{"compound": "GaAlB₂N₄", "space_group": "P3m1", "system": "at 4 GPa", "method": "r²SCAN+rVV10", "calculated band gap [eV]": 0.00}
{"compound": "TiWAl₆", "space_group": "P4/mmm", "system": "-2.4% biaxial strain in the (001) plane", "method": "r2SCAN", "lowest zone-center optical phonon frequency (negative if imaginary) [cm⁻¹]": 142.6}
{"compound": "NaMnF₃", "space_group": "Pm-3m", "method": "PBEsol", "mass density [g/cm3]": 3.226, "mean distance to the closest neighbouring atom [Å]": 2.225, "lattice parameter along the a axis [Å]": 4.110, "average distance from the Na site to its 12 nearest neighbors [Å]": 2.906, "measured": "NaMnF3 (Pnma): density = 3.48 g/cm³"}
{"compound": "ZrS₂", "space_group": "P2₁/c", "system": "-2.4% biaxial strain in the (001) plane", "method": "GFN1-xTB (tight binding)", "remark": "doubtful", "CBM effective mass [mₑ]": 5.12}
{"compound": "Nb₃Sn", "space_group": "Pm-3m", "method": "PW91", "atomic volume [Å³/atom]": 19.0, "measured": "Nb3Sn (Pm-3n): volume = 18.42 Å³/atom (diffraction)"}
{"compound": "HfTiSi₂", "space_group": "Cmmm", "method": "LDA", "formation enthalpy [eV per atom]": -0.56}
{"compound": "cubic perovskite KMnF₃", "space_group": "Pm-3m", "method": "PBE", "atomic volume [Å³/atom]": 15.2, "measured": "volume = 14.68 Å³/atom (240 K, diffraction)"}
{"compound": "SbAlO₃", "space_group": "R3m", "method": "PBE", "remark": "doubtful: it includes the strain energy of another functional's geometry", "formation enthalpy [eV per atom]": -2.01}
{"compound": "Ti2CrN3", "space_group": "C2/m", "method": "vdW-DF-cx", "magnetic moment per atom [μB per atom]": 0.21}
{"compound": "In₅GaP₆", "space_group": "Pm", "system": "-1.5% uniaxial strain along [010]", "method": "LDA", "lattice parameter along the a axis [Å]": 7.096, "lattice parameter b [Å]": 4.010, "c-axis length [Å]": 10.01, "mass density [g/cm3]": 4.837, "mean distance to the closest neighbouring atom [Å]": 2.456, "shortest P nearest-neighbour distance [Å]": 2.350}
{"compound": "marcasite FeTe₂", "system": "+1% uniaxial strain along [010]", "method": "PBEsol", "atomic volume [Å³/atom]": 20.5, "measured": "unstrained FeTe2 (Pnnm): volume = 21.44 Å³/atom (diffraction)"}
{"compound": "FeIrNi₂", "space_group": "Pmm2", "system": "+0.5% uniaxial strain along [010]", "method": "PBE", "lattice parameter along the a axis [Å]": 3.613, "lattice parameter b [Å]": 3.698, "c-axis length [Å]": 7.272, "mass density [g/cm3]": 12.49, "mean distance to the closest neighbouring atom [Å]": 2.527, "shortest Ir nearest-neighbour distance [Å]": 2.558}
{"compound": "ScTaMo2", "space_group": "P2/m", "system": "+2% biaxial strain in the (001) plane", "method": "PBE", "atomic volume [Å³/atom]": 17.8}
{"compound": "CeRuPO", "space_group": "P4/nmm", "method": "PBE", "magnetic moment per atom [μB per atom]": 0.25, "measured": "saturation moment per atom = 0.1075 μB (tetragonal ZrCuSiAs type, single crystal, along c, 2 K, SQUID magnetization)"}
{"compound": "LiBiO₃", "space_group": "R-3c", "system": "on the lattice of LiNbO3", "method": "HSE06@PBE", "calculated band gap [eV]": 2.28, "measured": "unstrained LiBiO3 (Pccn): optical gap = 1.7 eV (diffuse reflectance)"}
{"compound": "NaMgSb", "space_group": "P4/nmm", "method": "PBEsol+D3(BJ)-ATM", "Hill-averaged shear modulus GH [GPa]": 17.98, "Hill-averaged Young's modulus [GPa]": 45.54, "C11 [GPa]": 72.35, "C12 [GPa]": 8.21, "C13 [GPa]": 17.58}
{"compound": "Bi₃SbSeTe₅", "space_group": "Cm", "method": "LDA", "atomic volume [Å³/atom]": 31.1}
{"compound": "Ta₂MoVC₄", "space_group": "C2/m", "system": "+2% biaxial strain in the (001) plane, other dimensions held", "method": "r2SCAN", "density of electronic states g(E) within roughly 0.2 eV on either side of the Fermi level [states/eV per atom]": 0.394, "strain energy per atom [meV atom⁻¹]": 19.45, "mean biaxial stress (tension positive) [GPa]": 14.24}
{"compound": "Pb₂ZrTiO₆", "space_group": "Imm2", "method": "SevenNet-l3i5+D3(BJ) (machine-learned potential)", "lowest zone-center optical phonon frequency (negative if imaginary) [cm⁻¹]": -81.66}
{"compound": "PbTiO3", "space_group": "Amm2", "system": "-0.75% biaxial strain in the (001) plane", "method": "SevenNet-l3i5 (machine-learned potential)", "remark": "without LO-TO splitting", "highest optical phonon frequency at Γ [cm⁻¹]": 596, "measured": "unstrained PbTiO3 (tetragonal perovskite, P4mm): highest zone-centre phonon = 626.8 cm⁻¹ (ceramic, 300 K, unpolarised Raman)"}
{"compound": "Ti₅AlI₂", "space_group": "I4/mmm", "method": "LDA", "remark": "doubtful: the average over energy may be far from the value at the Fermi level itself, and can even change the other way", "density of electronic states g(E) within roughly 0.2 eV on either side of the Fermi level [states/eV per atom]": 1.023}
{"compound": "double perovskite Ba₂InTaO₆", "method": "LAK", "remark": "doubtful", "CBM effective mass [mₑ]": 2.53}
{"compound": "zeta-Fe2N-type W₂C", "system": "+0.8% uniaxial strain along [001]", "method": "PET-OMat-S (machine-learned potential)", "strain energy per atom [meV atom⁻¹]": 0.918, "σ (uniaxial, tension positive) [GPa]": 2.798}
{"compound": "Mg₂PtPd", "space_group": "Fm-3m", "system": "+1% uniaxial strain along [111]", "method": "SevenNet-l3i5 (machine-learned potential)", "atomic volume [Å³/atom]": 16.1}